Calculated properties

| Crystal | Space group | Case | Functional | Remark | Result | measured |
|---|---|---|---|---|---|---|
| Os₄IrCoSi₂ | No. 115 | - | LDA | - | density of states within about 0.2 eV of the Fermi level 0.616 states/eV per atom; shear modulus (Hill average) 116.8 GPa; Young's modulus (Hill average) 315.4 GPa; elastic constant C11 439.5 GPa; elastic constant C12 335.3 GPa; elastic constant C13 275.5 GPa | - |
| Ni3AlZn2Ga | C2/m | -0.8% biaxial strain in the (010) plane | GGA-PBEsol | - | density of states within about 0.2 eV of the Fermi level 0.504 states/eV per atom; energy relative to the unstrained cell 1.581 meV/atom; mean in-plane stress, positive in tension -2.273 GPa | - |
| VPt₂Ge | No. 139 | - | PET-OMat-S (machine-learned potential) | not the ground state | formation energy -0.35 eV/atom | - |
| BaMgNi5P2 | P4/mmm | +1% uniaxial strain along [110] | LDA | - | density of states within about 0.2 eV of the Fermi level 0.668 states/eV per atom | - |
| Ti₃V₃MoCo | No. 42 | - | MACE-MPA-0 (machine-learned potential) | - | shear modulus (Hill average) 22.96 GPa; Young's modulus (Hill average) 65.03 GPa; highest zone-centre vibration of the computed cell 260.5 cm⁻¹; energy relative to the R-3 order 10.26 meV/atom; Poisson's ratio (Hill average) 0.416; longitudinal speed of sound in a polycrystal 4.934 km/s | - |
| TiAl₃N₄ | No. 221 | - | r²SCAN | - | reflectance at 589 nm 0.879 %; refractive index at 589 nm 1.181; extinction coefficient at 589 nm 0.095; refractive index at 193 nm 2.402; extinction coefficient at 193 nm 1.482 | - |
| Y₄BSeS₂ | No. 10 | - | r²SCAN | - | volume 21.7 Å³/atom | - |
| ZnSnO3 | I4/mcm | - | HSE | - | volume 11.7 Å³/atom | - |
| Y₂CrMoCSi₂ | No. 8 | - | r²SCAN | - | formation energy -0.63 eV/atom | - |
| SrB₂PtO₆ | No. 148 | biaxial ε_∥ = -1.2%, (0001) plane | TASK | - | calculated smallest direct gap 3.182 eV | - |
| Ga₇P₂Bi₂Sb₃ | No. 160 | - | r²SCAN | - | formation energy -0.17 eV/atom | - |
| cubic ZrN | - | - | r²SCAN | doubtful | elastic constant C11 559.2 GPa; Poisson's ratio (Hill average) 0.251; longitudinal speed of sound in a polycrystal 8.085 km/s | C11 = 471 GPa (rock salt), Poisson's ratio = 0.22 (sound velocity) |
| IrGa₂Al₆ | No. 189 | - | mBEEF | - | formation energy -0.32 eV/atom | - |
| Sc₃Ni₂Ag₃ | No. 189 | - | SevenNet-l3i5 (machine-learned potential) | - | elastic constant C44 18.65 GPa; Poisson's ratio (Hill average) 0.377; longitudinal speed of sound in a polycrystal 4.459 km/s; transverse speed of sound in a polycrystal 1.982 km/s; elastic Debye temperature 255.6 K | - |
| HfPd₂In | No. 123 | biaxial ε_∥ = -0.8%, (001) plane | LDA | - | volume 17.2 Å³/atom | - |
| In₂Ga₂N₃As | No. 156 | +1.6% [0001] uniaxial strain | GGA-PBEsol | - | density of states within about 0.2 eV of the Fermi level 0.099 states/eV per atom; energy relative to the unstrained cell 2.030 meV/atom; uniaxial stress, positive in tension 2.672 GPa | - |
| Ga₂Te₃ | No. 169 | - | GW (G0W0@r2SCAN) | - | calculated band gap 1.62 eV | Ga2Te3 (F-43m): band gap = 1.3 eV |
| BaMg₂Si₂O₇ | No. 15 | biaxial ε_∥ = +4.5%, (001) plane | r²SCAN | - | lattice constant a 7.570 Å; lattice constant b 13.26 Å; lattice constant c 13.36 Å; density 3.509 g/cm³; mean distance to the nearest neighbour 1.767 Å; shortest distance from Mg to its first shell of neighbours 1.957 Å | BaMg2Si2O7 (C2/c): a = 7.246, b = 12.714, c = 13.748 Å (on the paper's own axes) |
| B2 SrTe | - | under 2 GPa pressure | GGA-PBEsol | doubtful: the gap is so narrow that the bands may be inverted | mean electron effective mass 0.35 m_e | - |
| Sc₄TiCd₅ | No. 123 | biaxial ε_∥ = +0.5%, (110) plane | r²SCAN | - | density of states within about 0.2 eV of the Fermi level 0.783 states/eV per atom; spin polarisation near the Fermi level 2.66 %; largest spin moment on one atom 1.150 μB | - |
| RhSn₂ | No. 64 | - | SCAN | - | density of states within about 0.4 eV of the Fermi level 0.341 states/eV per atom | - |
| BaSrZr2As4O16 | C2/m | +3.6% shear strain between [010] and [001] | r²SCAN | doubtful: the differences between the cells may be largely numerical noise or rounding | mean electron effective mass 0.98 m_e | - |
| H2Mn2O3 | P-3m1 | on the lattice of H2Zn2O3 | rev-vdW-DF2 | - | elastic constant C44 3.58 GPa; largest spin moment on one atom 4.358 μB | - |
| Rh₄IrPtAl₆ | No. 123 | - | PET-OMat-S (machine-learned potential) | - | formation energy -1.03 eV/atom | - |
| Mo2W2S5Te3 | P3m1 | - | HISS | - | calculated band gap 0.33 eV | - |
| NaLaZr₂O₆ | No. 123 | - | r²SCAN | doubtful | mean electron effective mass 0.62 m_e | - |
| Mg₂CuAs₂O₈ | No. 2 | - | AM05 | doubtful | mean electron effective mass 4.56 m_e | - |
| MnRhPtNi | No. 47 | - | SevenNet-0 (machine-learned potential) | without LO-TO splitting | highest zone-center phonon frequency 212 cm-1 | - |
| ordered MgS₀.₂₅Se₀.₇₅ | No. 25 | - | GW (G0W0@PBE) | - | calculated band gap 4.16 eV | - |
| Hg3ZnS2Se2 | P3m1 | +0.5% uniaxial strain along [1-100] | LDA | - | calculated band gap 0.00 eV | - |
| NaReF6 | Fm-3m | - | PBEsol+SOC | - | calculated band gap 0.00 eV | - |
| CuIn₃ | No. 221 | - | LDA | - | formation energy 0.19 eV/atom | - |